Computed values

compound & symmetry & system & functional & remark & result & lab value \\
\hline
SnGeS4 & P21 & - & HSE06 & - & maximum zone-centre vibrational frequency of the computational cell 434.7 1/cm; formation energy referenced to the P21 phases of SnS2 and GeS2 -14.16 meV per atom & - \\
2H-WS2 & P63/mmc & - & r2SCAN+D3(BJ) & - & maximum zone-centre vibrational frequency of the computational cell 444.4 1/cm & - \\
RbCdIrI2Br2Cl2 & P1 & - & HSE06 & - & maximum zone-centre vibrational frequency of the computational cell 314.7 1/cm; formation energy referenced to the C2 phases of RbCdIrBr4Cl2 and RbCdIrI4Cl2 -2.941 meV per atom & - \\
rock salt AgI & - & - & r2SCAN & - & maximum zone-centre vibrational frequency of the computational cell 102.5 1/cm & - \\
HfSeHI & Cm & - & HSE06+D3 & - & maximum zone-centre vibrational frequency of the computational cell 1142 1/cm & - \\
sodium manganese antimonide (NaMnSb) & P4/nmm & [100] axis strained by -1.5%, remaining dimensions unchanged & HSE06 & - & maximum zone-centre vibrational frequency of the computational cell 207.6 1/cm; highest spin magnetic moment among all atomic sites 4.582 μ_B; E_strained − E_unstrained 1.132 meV per atom; uniaxial stress (+ tensile, − compressive) -0.942 GPa & unstrained NaMnSb (P4/nmm): ordered moment = 4.08 μB (for Mn, at 24 K, by neutron diffraction) \\
lithium manganese tin selenide (Li2MnSnSe4) & I-4 & -3% biaxial strain parallel to (001) & HSE06 & - & maximum zone-centre vibrational frequency of the computational cell 365.6 1/cm; highest spin magnetic moment among all atomic sites 4.527 μ_B; E_strained − E_unstrained 5.053 meV per atom; mean in-plane stress (negative in compression) -1.095 GPa & - \\
beryllium cadmium selenide (BeCd3Se4) & P-43m & - & r2SCAN+D4 & - & maximum zone-centre vibrational frequency of the computational cell 423.1 1/cm & - \\
LiAlSn2O6 & R3 & - & r2SCAN & - & maximum zone-centre vibrational frequency of the computational cell 723.0 1/cm & - \\
CsKBiF6 & P3m1 & - & r2SCAN & - & maximum zone-centre vibrational frequency of the computational cell 468.8 1/cm & - \\
strontium lanthanum iodide (SrLaI5) & C2/c & - & PBEsol & - & maximum zone-centre vibrational frequency of the computational cell 143.3 1/cm & - \\
beryllium cadmium mercury telluride (BeCd2HgTe4) & I-42m & - & HSE06 & - & maximum zone-centre vibrational frequency of the computational cell 424.8 1/cm; formation energy referenced to the I-42m phases of BeCd3Te4 and BeHg3Te4 0.818 meV per atom & - \\
YTeF & Pnma & on the lattice of YSeF & r2SCAN & - & maximum zone-centre vibrational frequency of the computational cell 477.4 1/cm & - \\
Cu2AlGaI8 & C2 & - & r2SCAN & - & maximum zone-centre vibrational frequency of the computational cell 332.0 1/cm; formation energy referenced to the I-4 phases of CuGaI4 and CuAlI4 -0.066 meV per atom & - \\
copper chloride (CuCl3) & C2/m & uniaxial strain ε = -3.6% along [001] & MACE-MPA-0+D3(BJ) (machine-learned potential) & - & maximum zone-centre vibrational frequency of the computational cell 267.6 1/cm; E_strained − E_unstrained 1.053 meV per atom; uniaxial stress (+ tensile, − compressive) -0.437 GPa & - \\
Cs2AsNO6 & Pmm2 & - & SevenNet-l3i5 (machine-learned potential) & - & maximum zone-centre vibrational frequency of the computational cell 1317 1/cm & - \\
Cs2NaAsBrCl5 & I4mm & - & r2SCAN & - & maximum zone-centre vibrational frequency of the computational cell 262.1 1/cm; formation energy referenced to the Fm-3m phases of Cs2NaAsBr6 and Cs2NaAsCl6 3.427 meV per atom & - \\
FeIr3 intermetallic & P4/mmm & +2.25% biaxial strain parallel to (001) & PET-OMat-S (machine-learned potential) & - & maximum zone-centre vibrational frequency of the computational cell 212.2 1/cm; E_strained − E_unstrained 16.52 meV per atom; mean in-plane stress (negative in compression) 8.309 GPa & - \\
potassium lead selenide (K3PbSe3) & C2/m & - & r2SCAN & - & maximum zone-centre vibrational frequency of the computational cell 207.9 1/cm & - \\
SrZn2Cl2F4 & Cm & - & r2SCAN & - & maximum zone-centre vibrational frequency of the computational cell 427.9 1/cm & - \\
Pb4O2F2IBr & Cmm2 & - & HSE06 & - & maximum zone-centre vibrational frequency of the computational cell 432.5 1/cm; formation energy referenced to the Cmme phases of Pb2OFI and Pb2OFBr 3.423 meV per atom & - \\
ordered Cs0.5Rb0.5MgBi & P4mm & - & MACE-MPA-0 (machine-learned potential) & - & maximum zone-centre vibrational frequency of the computational cell 226.2 1/cm; formation energy referenced to the P4/nmm phases of CsMgBi and RbMgBi 1.776 meV per atom & - \\
fluorite-type SrF2 & - & - & r2SCAN & - & maximum zone-centre vibrational frequency of the computational cell 288.5 1/cm & - \\
ZnSe & P42/mnm & - & WC & - & maximum zone-centre vibrational frequency of the computational cell 249.6 1/cm & - \\
magnesium cadmium telluride (MgCd2Te3) & Pm & - & r2SCAN & - & maximum zone-centre vibrational frequency of the computational cell 258.0 1/cm; formation energy referenced to the R3m phases of MgTe and CdTe 1.608 meV per atom & - \\
calcium palladium oxide (Ca2PdO4) & Cmmm & - & vdW-DF3-opt1 & - & maximum zone-centre vibrational frequency of the computational cell 520.9 1/cm & - \\
KGaSbH & R3m & - & r2SCAN & - & maximum zone-centre vibrational frequency of the computational cell 1581 1/cm & - \\
stannite-type Zn2CuInS4 & - & - & r2SCAN+D3(BJ)-ATM & - & maximum zone-centre vibrational frequency of the computational cell 342.2 1/cm & - \\
ordered WS1.5Te0.25Se0.25 & Cm & - & HSE06+D3 & - & maximum zone-centre vibrational frequency of the computational cell 439.0 1/cm; formation energy referenced to the Pm phases of W2S3Se and W2S3Te 0.113 meV per atom & - \\
ordered SrPdMnSi1.5Ge0.5 & C2 & - & HSE06 & doubtful & maximum zone-centre vibrational frequency of the computational cell 324.3 1/cm; formation energy referenced to the I-4m2 phases of SrPdMnGe2 and SrPdMnSi2 -0.578 meV per atom & - \\
RbScC2S6 & R-3 & - & r2SCAN & - & maximum zone-centre vibrational frequency of the computational cell 897.8 1/cm & - \\
cadmium selenide (CdSe) & P4_2/mnm & - & r2SCAN+D4 & - & maximum zone-centre vibrational frequency of the computational cell 195.1 1/cm & - \\